Computed values

## TaCo2 (Fd-3m, #227)
OFR2 results
density of states N(E) averaged over approximately EF ± 0.2 eV: 1.303 states/eV per atom
spin polarization around the Fermi energy: -22.96 %
highest spin magnetic moment among all atomic sites: 0.349 Bohr magnetons

## Mg2SiO4 (P-3m1, #164), -2.25% uniaxial strain along [1-100]
DFT (PBEsol) results
cell volume per atom: 10 Å^3/atom
measured: unstrained Mg2SiO4 (Pnma): volume = 10.34 Å³/atom (296 K, diffraction)

## Hf3PdCu2Zn3 (P-62m)
MACE-MPA-0 (machine-learned potential) results
Hill-averaged shear modulus GH: 33.82 GPa
modulus of elasticity (Hill average): 92.43 GPa
single-crystal elastic constant C11: 173.4 GPa
single-crystal elastic constant C12: 76.48 GPa
single-crystal elastic constant C13: 108.3 GPa
single-crystal elastic constant C33: 117.5 GPa

## Ca3In3Si2TaO14 (P321)
HSE06+BSE results
RI at 589 nm (incl. excitons): 1.942

## V5P6 (Cmmm, #65)
r2SCAN meta-GGA results
formation enthalpy: -0.3 eV per atom

## NbMoAl6 (P4/mmm, #123)
PBEsol+DMFT results
computed band gap: 0.0 eV

## YSc3BN5 (Imm2, #44)
GW (G₀W₀@HSE06) results
computed band gap: 0.5 eV

## SrTaNO2 (Ima2, #46), -1.5% biaxial strain in the (001) plane
GW (G₀W₀@PBEsol) results
computed band gap: 1.8 eV
measured: unstrained SrTaNO2 (tetragonal perovskite, I4/mcm): band gap = 2.1 eV (powder, diffuse reflectance)

## Pd2AsTe (P-6m2, #187)
DFT (PBEsol) results
density of states N(E) averaged over approximately EF ± 0.2 eV: 0.533 states/eV per atom
average Fermi velocity: 5.865 10⁵ m/s
Hill-averaged shear modulus GH: 22.48 GPa
modulus of elasticity (Hill average): 63.70 GPa
single-crystal elastic constant C11: 155.9 GPa
single-crystal elastic constant C12: 123.0 GPa

## Co4AsP3O4 (Cm, #8)
GW (G₀W₀@HSE06) results
computed direct band gap: 2.409 eV

## Ti4PbSb (P-6m2)
MS2 results
computed band gap: 0.0 eV

## Co2V2O7 (C2/c, #15)
HSE12s results
remark: doubtful
electron band mass: 2.53 mₑ